Q: What does DFT (LDA) give for a (100)-oriented Ruddlesden-Popper Cd2Cl7Rb3 surface (film thickness 7.8 Å)?
A: The theoretical minimum direct energy gap is 3.001 eV.

Task: estimate the DFT-HSE06 result for a (11-20)-oriented BiMgO3 surface (R-3, #148) (film thickness 11.1 Å).
Answer: average distance from each atom to its closest neighbor 2.009 Å, separation of the film's two opposite outermost atomic planes 9.921 Å and shortest interatomic distance d_min 1.942 Å

Q: What does r²SCAN+SOC give for Sb substituting for Si (next to 6 Ni and 2 Si) in PtNi3Si4 (P21/m) (1 in 16) (remark: doubtful: it includes the strain energy of another functional's geometry)?
A: The energy of substitution is 1.37 eV.

Task: estimate the DFT-PBEsol result for a (001)-oriented C3Mo2Ta2 surface (C2/m, #12) (film thickness 15.6 Å).
Answer: surface formation energy 2.56 J/m^2

Q: What does DFT-HSE06 give for a (111)-oriented Br6Rb2Re surface (Fm-3m, #225) (film thickness 12.1 Å) (remark: not the ground state)?
A: The surface formation energy is 0.05 J/m^2.

Task: estimate the DFT-r2SCAN result for the point defect Ba_{K} in KRhSe2 (R-3m, #166) (x_Ba = 25%).
Answer: length of lattice vector a 3.931 Å, c 20.69 Å and mean dopant–neighbour distance over the 6 closest atoms 3.210 Å

Task: estimate the DFT-HSE06 result for Sn substituting for Ga in GaAl3P3Sb (P3m1) (1 in 4).
Answer: theoretical ε(lowest unoccupied) − ε(highest occupied) 0.000 eV

Task: estimate the HSE12s+SOC result for a (100)-oriented AsCa2MgSb surface (Cmc21, #36) (film thickness 8.8 Å).
Answer: ionization potential (IP) 3.94 eV

Q: What does DFT-PBEsol give for the point defect Fe_{Mn} in Mn2Rh3Sb (P-3m1, #164) (on 1 of 12 sublattice sites)?
A: The length of lattice vector a is 4.339 Å, the c is 5.357 Å, the mean dopant–neighbour distance over the 14 closest atoms is 2.822 Å and the per-atom volume change ΔV/V0 is -0.139 %.

Task: estimate the r²SCAN+rVV10 result for the point defect Mo_{As} in AsNaNiO4 (R-3, #148) (on 1 of 6 sublattice sites).
Answer: net spin magnetisation per cell 11 Bohr magnetons and maximum local spin moment 1.679 Bohr magnetons

Task: estimate the DFT-r2SCAN result for the point defect Mg_{Ti} in Ga6Ti (P63/mmc, #194) (on 1 of 6 sublattice sites).
Answer: density of states within about 0.4 eV of the Fermi energy 0.341 states/eV per atom

In the lab, CdSe0.8Te0.2 (alloy, P63mc) shows a band gap of 1.56 eV (film, optical absorption).
Task: estimate the GAM result for the (100) surface of Cd5Se4Te (I-4) (19.5 Å film).
Answer: theoretical energy band gap 0.58 eV

Q: What does DFT-r2SCAN give for PTaTi2 (Cmcm, #63)?
A: The bulk modulus B0 is 182 GPa.

Q: What does DFT-r2SCAN give for Ba3HfO7Zr (Cmcm, #63)?
A: The enthalpy of mixing ΔH_mix from the I4/mmm end members Ba3Hf2O7 and Ba3Zr2O7 is -0.218 meV atom⁻¹.

Q: What does DFT (LDA) give for the point defect Ti_{Ga} (site 2 of 2) in monoclinic Ga2Se3 (on 1 of 12 sublattice sites) (remark: doubtful: it includes the strain energy of another functional's geometry)?
A: The energy of substitution is -0.05 eV.

Task: estimate the r²SCAN+D3(BJ) result for the point defect Se_{P} in HfP2Sc2 (P4/mbm, #127) (on 1 of 16 sublattice sites).
Answer: density of states within about 0.4 eV of the Fermi energy 0.636 states/eV per atom

Task: estimate the r²SCAN-L result for a vanadium-for-Ta substitution (site 3 of 4) in N5NbTa4 (Cm, #8) (on 1 of 12 sublattice sites).
Answer: density of states within about 0.4 eV of the Fermi energy 0.072 states/eV per atom

Q: What does DFT-r2SCAN give for Cu3InO2 (Cmce, #64) (remark: without LO-TO splitting)?
A: The maximum zone-center phonon frequency (no LO-TO splitting) is 636 1/cm.

Task: estimate the HSEsol result for CuInSn2 (P4/mmm) (remark: doubtful).
Answer: ⟨vF⟩ 10.72 10⁵ m/s

Task: estimate the DFT-PBEsol result for a (010)-oriented HgN2 surface (C2/m, #12) (film thickness 8.7 Å).
Answer: surface formation energy 0.03 J/m^2

Q: What does EV93 give for a freestanding sheet of ClSbSe (P21/m, #11) (2-layer stack)?
A: The electron effective mass is 0.30 m_e.

Task: estimate the SevenNet-0 (machine-learned potential) result for the point defect In_{Hg} in HgMg3Te4 (P-43m, #215) (on 1 of 4 sublattice sites).
Answer: energy of substitution -0.31 eV

Task: estimate the DFT-HSE06 result for Cu3Ir (R-3m, #166) (remark: doubtful: it includes the strain energy of another functional's geometry).
Answer: formation energy per atom 0.06 eV per atom

Task: estimate the DFT-HSE06 result for Ga2MnRhRu2 (C2/m, #12) (remark: not the ground state).
Answer: volume 13.6 Å^3/atom